[mBEEF] Mg8Au3Sn2 [Cmmm] (remark: doubtful: it includes the strain energy of another functional's geometry): formation energy from the elements = -0.41 eV atom⁻¹
[PET-OMAD-S (machine-learned potential)] InGa5NP4As [R3]: bulk modulus B = 82 GPa
[HSE06] (010)-oriented InPd4Sb3 surface [Imm2, orthorhombic], t_film = 11.2 Å: density of electronic states g(E) within roughly 0.2 eV on either side of the Fermi level = 0.478 states/eV per atom
[PBEsol] AgAu5Ti4 [Cmmm, orthorhombic]: formation energy from the elements = -0.35 eV atom⁻¹
[r2SCAN+SOC] Pd4Ag2Cu3 [C2/m], neutral H interstitial, 36-atom cell, from the pure elements (remark: doubtful: it includes the strain energy of another functional's geometry): ΔEf = -0.13 eV
[WC] RbHgBr3 [C2/m], (110) surface, 8.3 Å film: theoretical band gap = 2.55 eV
[HSE06] GdZnAsO [P4/nmm]: net magnetization = 1.75 μB per atom
[r²SCAN] Lu3Pd4 [R-3, rhombohedral]: density of electronic states g(E) within roughly 0.4 eV on either side of the Fermi level = 0.439 states/eV per atom
[r2SCAN+rVV10] Ca2Y4Ag3 [Amm2] (remark: doubtful: it includes the strain energy of another functional's geometry): formation energy from the elements = -0.13 eV atom⁻¹
[rev-vdW-DF2] Ba2CuSr2 [P4/mmm, tetragonal]: density of electronic states g(E) within roughly 0.4 eV on either side of the Fermi level = 1.129 states/eV per atom
[LDA] IrCu [C2/m], (100) surface, 17.1 Å film: electron work function = 5.55 eV
[HISS] CFe3 [P6322, hexagonal], neutral C vacancy, supercell of 24 atoms: density of electronic states g(E) within roughly 0.4 eV on either side of the Fermi level = 0.233 states/eV per atom, spin polarization near the Fermi level = -42.80 %, total spin magnetic moment of the cell = 51.2 Bohr magnetons, max. atomic spin moment ms = 3.096 Bohr magnetons
[PBEsol] MnFeS3 [P21/m]: shortest interatomic distance = 2.164 Å
[PBEsol] CsCo3O6 [C2/m]: density of electronic states g(E) within roughly 0.4 eV on either side of the Fermi level = 0.685 states/eV per atom, spin polarization near the Fermi level = -57.41 %, max. atomic spin moment ms = 0.524 Bohr magnetons
[r²SCAN] Mg2OSc6 [Fm-3m, cubic], Mg-site Li, substitution level 1/8: energy of substitution = 0.86 eV
[HSE06] (11-20)-oriented Al3InP2Sb2 surface [P3m1, trigonal], t_film = 4.2 Å: ionization energy = 5.88 eV
[LDA] AlCrO2Zr6 [Amm2, orthorhombic]: density of electronic states g(E) within roughly 0.4 eV on either side of the Fermi level = 0.760 states/eV per atom
[AM05] Ge9Si7 [Pmm2, orthorhombic], neutral Si vacancy (site 4 of 7), supercell of 32 atoms: theoretical energy gap between occupied and unoccupied states = 0.000 eV
[HSE06+D3(BJ)] β-GaSe, Se-site Fe, substitution level 1/16 (remark: doubtful: the moment doesn't fit the electron count, so bands are partly filled on this k-mesh): theoretical largest energy gap near the Fermi level = 0.554 eV, theoretical energy gap between occupied and unoccupied states = 0.000 eV, total spin magnetic moment of the cell = 3.5 Bohr magnetons, max. atomic spin moment ms = 3.215 Bohr magnetons [experiment: undoped GaSe (P63/mmc): band gap = 2.0 eV]
[HSE06] Hf3Ti2NbCoSb2 [Amm2]: formation energy from the elements = -0.39 eV atom⁻¹
[BEEF-vdW] (010)-oriented SbSc5Se4 surface [Immm, orthorhombic], t_film = 9.7 Å: density of electronic states g(E) within roughly 0.2 eV on either side of the Fermi level = 0.804 states/eV per atom
[r2SCAN+D3(BJ)] Ga4SSe3 [Pmc21, orthorhombic]: cell length a = 3.711 Å, lattice constant b = 6.423 Å, c lattice constant = 16.02 Å
[HISS] CrO6Sr2Ta [I4/m, tetragonal], neutral O vacancy (4-fold site), supercell of 30 atoms (remark: not the ground state): theoretical largest energy gap near the Fermi level = 1.812 eV, theoretical energy gap between occupied and unoccupied states = 1.812 eV, total spin magnetic moment of the cell = 9 Bohr magnetons, max. atomic spin moment ms = 3.044 Bohr magnetons
[PBEsol] BaCu2Mg [P63/mmc, hexagonal]: bulk modulus B = 40 GPa
[r2SCAN+D3(BJ)] AsIn2N [P1, triclinic], neutral As vacancy (site 1 of 3), supercell of 24 atoms: theoretical energy gap between occupied and unoccupied states = 0.000 eV
[HSE12] (010)-oriented Ga4ScZr surface [Imm2, orthorhombic], t_film = 9.8 Å: electron work function = 4.26 eV
[HSE06] (001)-oriented AlNi8 surface [I4/mmm, tetragonal], t_film = 3.5 Å (remark: doubtful: the cells may be in different spin or electronic states, so their differences needn't come from the stated change): density of electronic states g(E) within roughly 0.2 eV on either side of the Fermi level = 0.222 states/eV per atom, spin polarization near the Fermi level = -9.65 %, max. atomic spin moment ms = 0.973 Bohr magnetons
[HSE06] (001)-oriented BaCuGa2 surface [Cmcm, orthorhombic], t_film = 14.2 Å: electron work function = 3.07 eV
[vdW-DF3-opt2] MoS3TaTe [Pm, monoclinic], S-site N (site 1 of 6), substitution level 1/12: density of electronic states g(E) within roughly 0.4 eV on either side of the Fermi level = 0.414 states/eV per atom
[r²SCAN] (010)-oriented Ba3MoO6 surface [C2/m, monoclinic], t_film = 6.0 Å: surface energy per unit area = 0.58 J/m²
[rev-vdW-DF2] PbS4Sn2Zn [P1, triclinic]: theoretical largest energy gap near the Fermi level = 1.065 eV, theoretical energy gap between occupied and unoccupied states = 1.065 eV
[PBEsol] In2Al2S3Se, sheet: me* = 0.82 m_e